DFT-PBEsol gives the (100) surface of InNiAg (#107) (t<sub>film</sub> = 6.3 Å) a DOS near E<sub>F</sub> (about ±0.2 eV) of 0.591 states/eV per atom.

HSE03 gives the (11-20) surface of SnSi<sub>3</sub> (#156) (d<sub>slab</sub> = 6.1 Å, hydrogen termination) a calculated min. direct gap of 2.908 eV.

MACE-MPA-0 (machine-learned potential) predicts that a neutral Nb-site vacancy (V<sub>Nb</sub>) (next to 4 C and 2 O) in Nb<sub>2</sub>OC (#44) (36-atom cell, μ<sub>i</sub> = μ<sub>i</sub>(pure element)) has an energy of formation of 1.65 eV.

HSEsol gives a neutral Al vacancy (4-fold site) in La3Al3N2O6 (Cm) (28-atom cell) a calculated E<sub>gap</sub> (HOMO-LUMO) of 0.217 eV, a cell spin magnetic moment of 3 μB and a largest atomic spin magnetic moment of 0.904 μB.

rev-vdW-DF2 predicts that neutral Mg on the In site (Mg<sub>In</sub>) in In<sub>2</sub>MgSe<sub>4</sub> (#166) (28-atom simulation cell) (remark: doubtful: the moment doesn't fit the electron count, so bands are partly filled on this k-mesh) has a calculated widest band gap in the vicinity of the Fermi level of 0.535 eV and a calculated E<sub>gap</sub> (HOMO-LUMO) of 0.000 eV.

DFT-PBE predicts that a sheet of HfTiS6 has a mean nearest-neighbor separation of 2.306 Å, a thickness t measured between outermost atomic centres of 5.798 Å, a unit cell dimension a of 3.525 Å, a unit-cell parameter b of 5.091 Å, a mean Hf–neighbor distance (8 nearest neighbors) of 2.619 Å and a mean Ti–neighbor distance (8 nearest neighbors) of 2.558 Å.

DFT-PBEsol predicts that the (100) surface of Al<sub>3</sub>AuLa (#107) (t<sub>film</sub> = 4.4 Å) has a mean nearest-neighbor separation of 2.702 Å, a slab thickness d between the centres of the outermost atoms of 2.356 Å and a minimum atomic pair distance r<sub>min</sub> of 2.566 Å.

DFT-PBE gives a Be atom occupying a B lattice site (Be<sub>B</sub>) in BP (#119) (doped at 1 in 16, biaxially strained by +1.5% in the (001) plane) (remark: doubtful) a ΔE<sub>sub</sub> of 0.98 eV.

AM05 predicts that B4SbAs3 (P-43m) has a bulk modulus B<sub>0</sub> of 128 GPa.

DFT-PBEsol predicts that ZnCdF4 (Cmmm) has a unit cell dimension a of 6.966 Å, a unit-cell parameter b of 7.012 Å, a unit cell dimension c of 3.304 Å, a density ρ of 5.222 g/cc, a mean nearest-neighbor separation of 2.064 Å and a mean Zn–neighbor distance (6 nearest neighbors) of 2.057 Å.

DFT (LDA) gives a neutral Bi vacancy (site 1 of 3) in Bi3SbTe6 (Cm) (30-atom cell, from the pure elements) (remark: doubtful: it includes the strain energy of another functional's geometry) an energy of formation of 2.69 eV.

PET-OMAD-S (machine-learned potential) predicts that a Mo atom occupying a Ti lattice site (Mo<sub>Ti</sub>) in HfTiCN (#119) (1/8 substitution) has a ΔE<sub>sub</sub> of 2.42 eV.

DFT-PBE predicts that the (110) surface of rocksalt TiC (#225) (t<sub>film</sub> = 19.9 Å) has a DOS near E<sub>F</sub> (about ±0.2 eV) of 0.259 states/eV per atom.

r²SCAN+rVV10 gives a neutral O interstitial (O<sub>i</sub>) in C (#69) (48-atom cell, μ<sub>i</sub> = μ<sub>i</sub>(pure element)) an energy of formation of 1.59 eV.

As measured, PbTe (Fm-3m) has an ionisation energy of 5 eV (sum of gap and electron affinity). r²SCAN+rVV10 gives the (110) surface of PbTe (#225) (t<sub>film</sub> = 18.1 Å) an ionization energy of 4.90 eV.

r²SCAN+rVV10 predicts that a two-dimensional crystal of 1T-HfSe<sub>2</sub> (#164) (4-layer) has an EA of 5.12 eV.

Experimentally, HfN (Fm-3m) has a work function of 3.7 eV. DFT-r2SCAN gives the (001) surface of rocksalt HfN (#225) (t<sub>film</sub> = 11.3 Å) a WF of 2.12 eV.

DFT-r2SCAN predicts that the (11-20) surface of In<sub>5</sub>NAs<sub>4</sub> (#160) (t<sub>film</sub> = 6.3 Å) has an EA of 4.42 eV.

In experiments on MoP (P-6m2), the volume is 14.35 Å³/atom (diffraction). DFT-PBEsol gives MoP (#194) a mean atomic volume of 14.2 A^3/atom.

Experimentally, WS2 (R3m) has an electron affinity of 3.62 eV (film, 1 layer, inverse photoemission with UPS). rev-vdW-DF2 predicts that a two-dimensional crystal of 2H-WS<sub>2</sub> (4-layer) has an EA of 4.28 eV.

WC predicts that the (0001) surface of ilmenite SnZnO<sub>3</sub> (t<sub>film</sub> = 14.3 Å) (remark: doubtful: it includes the strain energy of another functional's geometry) has an E<sub>surf</sub> of 0.62 J/m².

PBE+D3(BJ) predicts that a two-dimensional crystal of Hf<sub>3</sub>S<sub>4</sub>Se<sub>2</sub> (#8) (layer number N = 1) has an EA of 5.05 eV.

DFT-PBEsol predicts that NiTi<sub>3</sub>Si<sub>4</sub> (#6) (remark: doubtful: the average over energy may be far from the value at the Fermi level itself, and can even change the other way) has a DOS near E<sub>F</sub> (about ±0.4 eV) of 0.518 states/eV per atom.

DFT-PBEsol predicts that the (11-20) surface of AlGa<sub>2</sub>SbAs<sub>2</sub> (#156) (t<sub>film</sub> = 6.2 Å) has a mean nearest-neighbor separation of 2.488 Å, a slab thickness d between the centres of the outermost atoms of 4.971 Å and a minimum atomic pair distance r<sub>min</sub> of 2.432 Å.